Computed values

We ran DFT (LDA) on YNbO4 in P21/c (-1.5% biaxial strain in the (100) plane) and found that its average volume per atom is 12.5 Å3/atom. Experimentally, unstrained YNbO4 (C2/c) has a volume of 12.36 Å³/atom (diffraction).